Computed values

Cu2HfS3 in C2/m by PET-OMAD-S (machine-learned potential) (remark: without LO-TO splitting) => highest-frequency Γ mode without LO–TO splitting 361 1/cm
4H-silicon carbide, +3% biaxial strain in the (10-10) plane by DFT-r2SCAN => cell length c 10.38 Å, ρ 3.064 g/cm³, mean distance to the closest neighbouring atom 1.893 Å, shortest bond length from Si to its first coordination sphere 1.893 Å, first-shell Si bond distance (max.) 1.946 Å, strain perpendicular to the (10-10) plane -0.812 %; vs observed: unstrained SiC (4H, P63mc): a = 3.079, c = 10.073 Å, density = 3.2 g/cm³
SbTaO4 in Pnc2 by DFT-PBEsol => cell volume per atom 13.3 Å^3/atom; vs observed: SbTaO4 (Pnna): volume = 13.37 Å³/atom (diffraction)
AuAlS2 in R-3m by DFT-HSE06 => electron effective mass m* 0.31 m_e
Nb2WSi6 in C222, on the lattice of V2WSi6 by PET-MAD-S 1.6 (machine-learned potential) (remark: without LO-TO splitting) => highest-frequency Γ mode without LO–TO splitting 483 1/cm
Fr2TlGaCl6 in Fm-3m by DFT-HSE06 => formation energy -1.56 eV per atom
InGa5P3As3 in P3m1 by vdW-DF3-opt2 (remark: doubtful: it includes the strain energy of another functional's geometry) => formation energy -0.28 eV per atom
HfTiSn2C4 in P3m1 by DD-PBE0 => calculated minimum direct band gap 1.784 eV